{"formula": "Zn4FeMn", "sg": "P4/mmm, #123", "case": "+1.6% uniaxial deformation along [100]", "xc": "GGA-PBEsol", "remark": "without LO-TO splitting", "highest-frequency Γ mode without LO–TO splitting [1/cm]": 251}
{"formula": "CrNi3S4", "sg": "P-43m", "xc": "r2SCAN+rVV10", "mean density of states in a window of roughly ±0.2 eV centred on EF [states/eV per atom]": 1.087}
{"formula": "Zn2CuAl", "sg": "Cmmm", "xc": "r2SCAN+SOC", "ΔHf [eV atom⁻¹]": -0.01}
{"formula": "VPd3", "sg": "Pm-3m", "xc": "optB88-vdW", "remark": "not the ground state", "ΔHf [eV atom⁻¹]": -0.22}
{"formula": "Hf3Se", "sg": "Cmcm, #63", "xc": "r²SCAN", "atomic volume [Å³/atom]": 20.0}
{"formula": "Al2Zn2La", "sg": "I4/mmm, #139", "xc": "r2SCAN+rVV10", "mean density of states in a window of roughly ±0.2 eV centred on EF [states/eV per atom]": 0.283}
{"formula": "Pb2SiGe3", "sg": "Cm, #8", "xc": "r2SCAN+SOC", "ΔHf [eV atom⁻¹]": 0.20}
{"formula": "Al2GaP3", "sg": "I-4m2, #119", "case": "under an applied pressure of 2 GPa", "xc": "r²SCAN", "unit-cell edge length a [Å]": 3.839, "c-axis length [Å]": 16.27, "density [g/cm³]": 3.001, "average nearest-neighbor distance [Å]": 2.349, "minimum distance from P to its nearest neighbors [Å]": 2.348, "first-shell P bond distance (max.) [Å]": 2.352}
{"formula": "ZnAuAg2Ba", "sg": "I4mm, #107", "xc": "GGA-PBEsol", "wavenumber of the lowest-lying optical phonon at the Brillouin zone centre (negative if imaginary) [1/cm]": 56.29}
{"formula": "HfSn2Te6", "sg": "P-3m1", "case": "+2% biaxial strain in the (0001) plane, other dimensions held", "xc": "r2SCAN+SOC", "mean density of states in a window of roughly ±0.2 eV centred on EF [states/eV per atom]": 0.224}
{"formula": "Co2SrGe2", "sg": "I4/mmm, #139", "xc": "HSEsol", "calculated band-gap energy [eV]": 0.00}
{"formula": "Cu2CrS4", "sg": "P-42m", "case": "+2% biaxial strain in the (001) plane", "xc": "LDA", "calculated smallest direct gap [eV]": 0.476}
{"formula": "RuScCa2O6", "sg": "Fm-3m, #225", "xc": "GGA-PBEsol", "remark": "not the ground state; doubtful", "atomic volume [Å³/atom]": 12.1}
{"formula": "SrIn2O4", "sg": "Pnma", "xc": "r²SCAN", "remark": "without LO-TO splitting", "highest-frequency Γ mode without LO–TO splitting [1/cm]": 604}
{"formula": "Sr4SeTe3", "sg": "Cmmm, #65", "xc": "CAM-B3LYP", "calculated band-gap energy [eV]": 5.24}
{"formula": "Al7As4Sb3", "sg": "R3m, #160", "case": "fixed Al7P4Sb3 cell", "xc": "HSE", "calculated smallest direct gap [eV]": 1.437}
{"formula": "CdSbP", "sg": "C2, #5", "xc": "GGA-PBEsol", "B0 [GPa]": 40}
{"formula": "AlFe3", "sg": "Fm-3m, #225", "xc": "SevenNet-0 (machine-learned potential)", "remark": "without LO-TO splitting", "highest-frequency Γ mode without LO–TO splitting [1/cm]": 335}
{"formula": "Sr2LiNTe", "sg": "P4/mmm, #123", "xc": "PBEsol+D3", "atomic volume [Å³/atom]": 22.7}
{"formula": "KBTiO4", "sg": "I-4, #82", "xc": "PET-OMat-S (machine-learned potential)", "atomic volume [Å³/atom]": 15.2}
{"formula": "ZnMn3C", "sg": "Pm-3m, #221", "case": "(110)-plane biaxial strain: +2.4%, cell clamped out of plane", "xc": "BLYP", "mean density of states in a window of roughly ±0.2 eV centred on EF [states/eV per atom]": 0.784, "near-EF spin polarization [%]": -36.93, "largest local spin magnetic moment μ_spin [Bohr magnetons]": 2.599, "experiment": "unstrained ZnMn3C (cubic, Pm-3m): ordered moment = 1.6 μB (for Mn, ferromagnetic cubic phase, between 233 K and 380 K)"}
{"formula": "Al4Mo", "sg": "R-3m, #166", "xc": "PBEsol+DMFT", "calculated band-gap energy [eV]": 0.00}
{"formula": "AlPt4", "sg": "I4/m, #87", "xc": "SG4", "mean density of states in a window of roughly ±0.4 eV centred on EF [states/eV per atom]": 0.907, "largest normal-mode wavenumber at the simulation cell's Brillouin-zone center [1/cm]": 241.7}
{"formula": "PtAgZn2", "sg": "Fm-3m", "xc": "GGA-PBEsol", "B0 [GPa]": 156}
{"formula": "Na2CaHfTe4", "sg": "P2/m", "case": "-2.4% biaxial strain in the (001) plane, other dimensions held", "xc": "HSE", "calculated smallest direct gap [eV]": 0.674, "elastic strain energy [meV/atom]": 9.473, "direction-averaged in-plane stress σip (positive for tension) [GPa]": -2.173}
{"formula": "Fr5HBr4", "sg": "I4/m, #87", "xc": "GGA-PBEsol", "remark": "doubtful", "orientationally averaged effective hole mass (harmonic average) [m0]": 2.453}
{"formula": "MoCaO4", "sg": "I4_1/amd, #141", "xc": "PET-OMAD-S (machine-learned potential)", "C44 [GPa]": 23.64, "largest normal-mode wavenumber at the simulation cell's Brillouin-zone center [1/cm]": 919.6, "νH": 0.333, "polycrystalline P-wave velocity [km s⁻¹]": 5.486, "aggregate shear-wave velocity VS [km s⁻¹]": 2.744, "Debye temperature ΘD from the average sound velocity [K]": 373.8, "experiment": "MoCaO4 (I41/a): Poisson's ratio = 0.29, longitudinal speed of sound = 5.634 km/s (293 K, Hill average from single-crystal elastic constants), Debye temperature = 432.8 K (298 K, from elastic constants, Hill average from single-crystal elastic constants, ultrasonic pulse); MoCaO4 (tetragonal, I41/a): transverse speed of sound = 3.066 km/s (single crystal, 298 K, Hill average of single-crystal constants, adiabatic, ultrasonic pulse)"}
{"formula": "NbNi3", "sg": "Pmmn", "xc": "GGA-PBEsol", "atomic volume [Å³/atom]": 11.9, "experiment": "volume = 12.44 Å³/atom (diffraction)"}
{"formula": "In2PbBr6", "sg": "R3", "xc": "PET-OMat-S+D3(BJ) (machine-learned potential)", "remark": "without LO-TO splitting", "highest-frequency Γ mode without LO–TO splitting [1/cm]": 218}
{"formula": "Sn3ZrS7Se", "sg": "P3m1, #156", "case": "[11-20]–[1-100] shear strain: +3.38%", "xc": "HSE06+D3(BJ)", "wavenumber of the lowest-lying optical phonon at the Brillouin zone centre (negative if imaginary) [1/cm]": 22.20}
{"formula": "Ni5Co", "sg": "P4/mmm, #123", "case": "+1.6% uniaxial deformation along [110]", "xc": "r²SCAN", "net magnetic moment μ [μB/atom]": 0.93}
{"formula": "Sn2SSe2Te", "sg": "P3m1, #156", "xc": "rev-vdW-DF2", "remark": "without LO-TO splitting", "highest-frequency Γ mode without LO–TO splitting [1/cm]": 271}